When MgO: MgO with 1 C, 1 O and 3 H added, and 1 Mg removed, in charge state +1, structure 5744d7 is calculated with our DFT code (PBEsol), the ΔE vs. initial structure is 0.52 eV.
We ran r2SCAN+rVV10 on CeNNaTe (P4/nmm) and found that its density is 5.69 g/cc, its formation energy with respect to competing phases is 70 meV atom⁻¹ and its cohesive energy per atom is 4.68 eV/atom.
When SnS, doped with 10^20 cm⁻³ K, grown at 700 °C with anion share 1 is calculated with our DFT code (r2SCAN), the log10 of the hole concentration in cm⁻³ is 20.45, the log10 of the compensating charge density in cm⁻³ is 15.95 and the dopant chemical potential relative to saturation is 0.0655 eV.
When Ba2LiSi3 (P6/mmm) is calculated with PBE, the density is 3.75 g/cc, the formation energy with respect to competing phases is 29 meV atom⁻¹, the cohesive energy per atom is 3.59 eV/atom and the total DOS at the Fermi energy is 0.33 per eV per atom.
We ran r2SCAN+rVV10 on potassium hydrogen difluoride (Pnnm) and found that its magnetization M is 0.00 Bohr magnetons per atom.
When Cu2NiTi3 (P4/mmm) is calculated with r2SCAN, the maximum local magnetic moment is 0.73 μ_B, the spontaneous magnetization is 0.47 T, the abs((N_↑ − N_↓)/(N_↑ + N_↓)) at E_F is 14 % and the energy of the lowest non-ferromagnetic order relative to the ferromagnetic state is 12 meV per magnetic atom.
We ran r2SCAN on Heusler LuPd2Sn and found that its density is 11.36 g/cc, its formation energy with respect to competing phases is -42 meV atom⁻¹, its cohesive energy per atom is 4.84 eV/atom and its total DOS at the Fermi energy is 0.40 per eV per atom.
When AuGeLa(10-12) (P63mc) is calculated with PBE, the surface energy σ is 0.87 J m⁻².
When the (010) surface of Ba2Pt (Pnnm) is calculated with PBE, the surface energy σ is 0.48 J m⁻².
When HgAl2S4 (I-4) is calculated with HSE06, the theoretical band gap E_g is 3.14 eV.
When the (111) surface of YMgCu4 (F-43m) is calculated with r2SCAN, the surface energy σ is 1.46 J m⁻².
We ran VASP (PBEsol) on Σ5(210) W GB with two segregated C atoms and found that its γ_GB is -1.99 J m⁻², its work of separation is 5.63 J m⁻² and its GB excess volume is 0.557 Å.
When GaSe containing 10^17 Cd atoms/cm³, grown at 750 °C and anion richness 1 (0 = anion-poor, 1 = anion-rich) is calculated with HSE06 defect energies in mass action, the log10 of the hole concentration in cm⁻³ is 15.79, the log10 of the compensating charge density in cm⁻³ is 14.04, the base-10 logarithm of the equilibrium solubility in cm⁻³ is 16.74 and the dopant chemical potential relative to saturation is 0.0967 eV.
When magnesium orthovanadate (R-3m) is calculated with r2SCAN, the density is 3.53 g/cc, the formation energy with respect to competing phases is 19 meV atom⁻¹ and the cohesive energy per atom is 5.68 eV/atom. Experimentally, Mg3V2O8 (orthorhombic, Cmce) has a density of 3.473 g/cm³ (calculated from unit cell, X-ray).
When Cl4MgNa2 (Pbam) (ion: Na, by: vacancy, directions: 1) is calculated with r2SCAN+rVV10 (on a learned potential's structures, which DFT didn't relax again where its forces were small, with any size correction from that potential's own relaxations), the activation energy for sodium vacancy hopping is 0.24 eV.
We ran r2SCAN on LaThN2 (P63/mmc) and found that its magnetization M is 0.13 Bohr magnetons per atom.
We ran RPBE on CuNi4Y(10-10) (P-6m2) and found that its RPBE molecular adsorption energy of N2 is -0.98 eV.
When Cd2Mo2Re6Ti9 (I4/mmm) is calculated with r2SCAN+rVV10, the formation energy is -0.29 eV/atom.
When LiO12Ta4Zn(010) (Cmmm) is calculated with r2SCAN, the work function is 7.84 eV.
When CLa3N3Th (Pm-3m) is calculated with r2SCAN, the formation energy is -1.18 eV/atom.
We ran HSE06 (with PBE's spin-orbit coupling added) on BKO4Si (P31c) (gap: HSE06, wavelength: 193, thickness: 500) and found that its theoretical band gap indirectness with SOC (E_dir − E_g) is 0.00 eV.
When wurtzite-stannite CdGeLi2S4 is calculated with r2SCAN, the volume per atom is 21.3 Å3/atom. As measured, it has a volume of 21.10 Å³/atom (296 K, diffraction).
We ran r2SCAN+rVV10 on NaTaTe2 (P31m) and found that its formation energy is -0.62 eV/atom.
When HN2RbSi(010) (Cmce) is calculated with r2SCAN+rVV10, the surface energy σ is 0.26 J m⁻².